LDA predicts that TiSnS₄ [P-3m1] has a computed minimum direct band gap of 0.486 eV. MS-B86bl predicts that D03 Mg3Y [Fm-3m] has a computed E_g of 0.00 eV. r²SCAN gives Ca₂SnTe₂Se [C2/m] a CBM effective mass of 0.30 mₑ. r2SCAN-L predicts that RbAu₂PSe₄ [I222] has a CBM effective mass of 0.90 mₑ. PBEsol gives SrSiSO6 [P312] an elastic stiffness constant C33 of 198.5 GPa, an elastic stiffness constant C44 of 54.69 GPa, a Poisson's ratio (Voigt–Reuss–Hill average) of 0.266, a longitudinal sound velocity v_l (polycrystalline) of 7.803 km s⁻¹, a transverse elastic wave velocity in the polycrystal of 4.407 km s⁻¹ and an elastic-constant Debye temperature T_D of 655.5 K. PET-OMat-S (machine-learned potential) gives KAgSnCl₆ [P312] a lowest optical phonon frequency at Γ (imaginary shown as negative) of 16.84 cm⁻¹. PBEsol predicts that CeOBr [P4/nmm] has a crystallographic density D_x of 6.455 g/cm³, a mean nearest-neighbor separation of 2.618 Å, a unit cell dimension a of 3.978 Å, a cell parameter along the c axis of 7.673 Å and a Ce-site bond length averaged over the 4 nearest neighbours of 2.329 Å. When it is measured, a = 4.138, c = 7.487 Å. HISS predicts that CuGaGe [F-43m] has a lowest optical phonon frequency at Γ (imaginary shown as negative) of 137.9 cm⁻¹. r²SCAN gives NiPd3Si8 [Pm-3m] a heat of formation of -0.19 eV atom⁻¹. PBEsol gives Ge5SiN8 [F-43m] (-0.75% biaxial strain in the (111) plane) (remark: without LO-TO splitting) a highest Γ-point phonon frequency of 873 cm⁻¹. r²SCAN predicts that CdHgZn2S4 [Cm] has a lowest optical phonon frequency at Γ (imaginary shown as negative) of 26.32 cm⁻¹. r²SCAN gives Mg₂Zn₃Se₄Te [R3m] a mean atomic volume of 25.4 A^3/atom. r2SCAN+D3(BJ) predicts that CsRbNa₂Ti₂O₆ [Amm2] (uniaxially strained by +3.6% along [100], zero transverse strain) has a total energy per atom referenced to zero strain of 13.40 meV per atom and a uniaxial stress (+ tensile, − compressive) of 7.684 GPa. PBEsol predicts that BaSnS₃ [R-3c] (remark: without LO-TO splitting) has a highest Γ-point phonon frequency of 336 cm⁻¹. HSE06 gives ScHf3Nb2 [P-62m] (remark: doubtful: it includes the strain energy of another functional's geometry) a heat of formation of 0.15 eV atom⁻¹. SevenNet-0+D3(BJ) (machine-learned potential) predicts that TaAs [I4₁md] (uniaxial strain ε = +0.5% along [001]) has a lowest optical phonon frequency at Γ (imaginary shown as negative) of 83.94 cm⁻¹. PBEsol predicts that HgZn3STe3 [Amm2] has a lowest optical phonon frequency at Γ (imaginary shown as negative) of 27.71 cm⁻¹. LDA predicts that Mg3HgS4 [P-43m] (-2.25% uniaxial strain along [001], other dimensions held) has a total energy per atom referenced to zero strain of 3.072 meV per atom and a uniaxial stress (+ tensile, − compressive) of -1.720 GPa. CHGNet 0.3.0 (machine-learned potential) gives B2 NiAl [Pm-3m] a mean atomic volume of 12.0 A^3/atom. In experiments on it, the volume is 11.96 Å³/atom (diffraction). PET-OMat-S (machine-learned potential) gives MgHg₂ZnTe₄ [P3m1] ([11-20], [0001] shear strain component = +3.38%) a total energy per atom referenced to zero strain of 1.489 meV per atom and a stress in shear of 0.406 GPa. DD-RSH-CAM predicts that SnPb3Se3Te [R3m] has a computed minimum direct band gap of 1.451 eV. PET-OMat-S (machine-learned potential) gives Ir₃NiSi₂ [P-4m2] a heat of formation of -0.48 eV atom⁻¹. PET-OMat-S (machine-learned potential) gives ZnZr₃ [Pmm2] a heat of formation of -0.03 eV atom⁻¹. r²SCAN gives MgZn4S3Te2 [Imm2] (+1% uniaxial strain along [100]) a total (electronic + ionic) dielectric constant of 9.3. PET-MAD-S 1.6+D3(BJ) (machine-learned potential) predicts that MgCdZn₂O₄ [P-42m] has a lowest optical phonon frequency at Γ (imaginary shown as negative) of 110.0 cm⁻¹, an average lattice thermal conductivity at room temperature of 18.83 W m-1 K-1, a lattice thermal conductivity κ_⊥ (normal to c) at room temperature of 19.28 W m-1 K-1, a lattice thermal conductivity parallel to c (300 K) of 17.91 W m-1 K-1 and an isotropic average of the lattice thermal conductivity tensor at room temperature in the absence of isotopic disorder of 20.09 W m-1 K-1. DD-r2SCANH gives Ti2N2O [Cmc21] a computed minimum direct band gap of 3.678 eV. r2SCAN+D3(BJ) gives 1T-NbTe₂ [P-3m1] (under 1 GPa) a ΔV/V_0 of -2.766 %. M06-SX predicts that La₃InS [Pm-3m] has an average DOS within approximately ±0.2 eV of the Fermi level of 0.378 states/eV per atom. OFR2 gives TiMn₂Ga [Fm-3m] (remark: doubtful) a magnetic moment per atom of 0.74 μ_B/atom. HSE06 gives MnOsAl [P4/nmm] (uniaxial strain ε = +1% along [100]) a computed E_g of 0.00 eV. PBEsol predicts that V₃WSi₂C₂ [P3m1] (constrained to the V₃WAl₂C₂ lattice) has an intrinsic resistivity at 300 K of 48.4 μΩ·cm. r²SCAN gives Ni₃PdCd₈ [Pm-3m] a lowest optical phonon frequency at Γ (imaginary shown as negative) of 72.04 cm⁻¹.